With GGA-PBEsol, we obtain for monoclinic Ge₂BiGaSe₅ in Cm, #8 (in the Ge₂BiSbSe₅ lattice) a calculated band gap of 0.36 eV.
With mBEEF, we obtain for Sc3SiTe2 in C2/m a volume per atom of 24.1 Å³ per atom.
With optB88-vdW, we obtain for trigonal Al₃Ru₂ in P3̄m1, #164 an E_form of -0.47 eV atom⁻¹.
With r²SCAN, we obtain for BaSiP2O8 in C2/m (at 1.5 GPa) a cell parameter a of 7.830 Å, a b-axis length of 4.968 Å, a c-axis length of 7.601 Å, a mass per unit volume of 4.007 g/cc, an average nearest-neighbor distance ⟨dNN⟩ of 1.647 Å and a shortest Ba nearest-neighbour distance of 2.749 Å.
Calculations on monoclinic RuGe₂ in C2/m, #12 (P = 15 GPa) with r²SCAN (remark: without LO-TO splitting) yield a maximum zone-center phonon frequency (no LO-TO splitting) of 376 cm-1.
With PET-OMat-S (machine-learned potential), we obtain for CsIO3 in Pmn21 a volume per atom of 21.9 Å³ per atom. Experiment gives CsIO3 (R3m) a volume of 20.37 Å³/atom (296 K, diffraction).
Calculations on monoclinic TaZr₂C₂ in C2/c, #15 with MACE-MPA-0 (machine-learned potential) yield a lowest ω_opt(Γ) (< 0 if imaginary) of 88.92 cm-1.
Calculations on orthorhombic RhNiMg₄ in Cmmm, #65 with HISS yield an incompressibility of 62 GPa.
Calculations on cubic TiCu₃LiTe₄ in P4̄3m, #215 (+3% equibiaxial strain in (111)) with r²SCAN (remark: without LO-TO splitting) yield a maximum zone-center phonon frequency (no LO-TO splitting) of 296 cm-1.
Calculations on monoclinic Bi₃Cs₃SeS₅ in Cm, #8 with GGA-PBEsol yield a volume per atom of 30.2 Å³ per atom.
With WC, we obtain for Nb2Co in I4/mcm (+3% biaxial strain in the (110) plane) an electronic density of states near the Fermi level (within about 0.2 eV) of 0.920 states/eV per atom.
Calculations on tetragonal AuNb₃ in P4/mmm, #123 with WC yield an electronic density of states near the Fermi level (within about 0.2 eV) of 0.965 states/eV per atom, a ⟨vF⟩ of 3.636 10⁵ m/s, a free-carrier plasma energy averaged over all directions of 5.120 eV, an in-plane Drude plasma frequency of 4.906 eV, an intraband plasma frequency ωp (E ∥ c) of 5.521 eV and a ⟨ρλ⟩ (orientational average) of 8.853 10⁻¹⁶ Ω m².
Calculations on tetragonal Al₂Cu₃Ti in P4/mmm, #123 with HSE yield a lowest ω_opt(Γ) (< 0 if imaginary) of 115.9 cm-1.
With HSE06+D3, we obtain for monoclinic YLiCl₄ in C2/m, #12 a calculated band gap of 5.21 eV.
With SOGGA, we obtain for InBiS3 in Pnma (remark: doubtful) a harmonic average of the effective mass of holes over crystal directions of 0.756 m0.
With GGA-PBEsol, we obtain for tetragonal ZnLiAsO₄ in I4̄, #82 a CBM effective mass of 0.46 m0.
Calculations on zinc-blende manganese telluride with MS-PBEl yield a net spin moment of 2.50 μ_B/atom.
With BEEF-vdW, we obtain for orthorhombic Hg₄Se₂STe in Amm2, #38 a calculated band gap of 0.00 eV.
With r²SCAN, we obtain for trigonal Al₃Ni₂Rh in P3̄m1, #164 an electronic density of states near the Fermi level (within about 0.2 eV) of 0.540 states/eV per atom, a free-carrier plasma energy averaged over all directions of 6.287 eV, an in-plane Drude plasma frequency of 6.223 eV, an intraband plasma frequency ωp (E ∥ c) of 6.413 eV, a ⟨ρλ⟩ (orientational average) of 8.082 10⁻¹⁶ Ω m² and a ρ0λ within the basal plane of 8.325 10⁻¹⁶ Ω m².
Calculations on monoclinic CsSbO₂ in C2/c, #15 with GGA-PBEsol yield a Hill shear modulus of 10.78 GPa, a Young's modulus E in the Hill approximation of 28.06 GPa, a Voigt-Reuss-Hill Poisson ratio ν_VRH of 0.302, a polycrystalline longitudinal elastic wave velocity vl of 2.733 km s⁻¹ and a transverse wave speed cT in a polycrystalline solid of 1.456 km s⁻¹.
Calculations on NbVW in I4mm (on the lattice of VCrW) with GGA-PBEsol yield an electronic density of states near the Fermi level (within about 0.2 eV) of 0.746 states/eV per atom and a ⟨vF⟩ of 6.005 10⁵ m/s.
With GGA-PBEsol, we obtain for Hg4S3Se in Pmn21 a Hill shear modulus of 15.04 GPa, a Young's modulus E in the Hill approximation of 41.50 GPa, a Voigt-Reuss-Hill Poisson ratio ν_VRH of 0.380, a polycrystalline longitudinal elastic wave velocity vl of 3.163 km s⁻¹, a transverse wave speed cT in a polycrystalline solid of 1.394 km s⁻¹ and an elastic-constant Debye temperature TD of 157.7 K.
Calculations on monoclinic PtRuTiHfSb₂ in Cc, #9 (uniaxially strained by +1.6% along [010]) with r²SCAN yield a lowest ω_opt(Γ) (< 0 if imaginary) of 92.97 cm-1.
Calculations on Pd4Mo in R-3m with optB86b-vdW yield a volume per atom of 15.0 Å³ per atom.
With r²SCAN, we obtain for Lu2BiAsO8 in C2 (+1.2% biaxial strain in the (001) plane) (remark: doubtful: the cells may differ in a second way, such as a distortion that only some of them made, so their differences needn't come from the stated change) a static εr of 17.5.
With DD-PBE0, we obtain for cubic KRbO in F4̄3m, #216 a calculated min. direct gap of 4.470 eV and a median photon energy hν for optical transitions of 10.12 eV.
Calculations on monoclinic tungsten diphosphide in C2/m, #12 with HSE yield a calculated band gap of 0.00 eV. As measured, WP2 (Cmc21) has a band gap of 0 eV (a metal, no gap).
With r²SCAN, we obtain for TaP in I41md (-1.2% uniaxial strain along [001]) a strain energy of 1.568 meV atom⁻¹ and an axial stress under uniaxial loading (tensile positive) of -2.830 GPa.
Calculations on orthorhombic silicon carbide in Imm2, #44 (+0.75% equibiaxial strain in (010)) with Tersoff (force field) (remark: doubtful: it relaxed to a cell whose proportions differ from the given one's by over 8%) yield a volume per atom of 10.4 Å³ per atom. In the lab, unstrained SiC (R3m) shows a volume of 10.35 Å³/atom (diffraction).
With HSE, we obtain for Ba2GeTe2F2 in P-4m2 a calculated min. direct gap of 1.725 eV.
With HSE, we obtain for tetragonal ZnCo₂V in P4/mmm, #123 a calculated band gap of 0.00 eV.
With r²SCAN, we obtain for orthorhombic Lu₄P₃Sb in Cmmm, #65 a volume per atom of 22.7 Å³ per atom.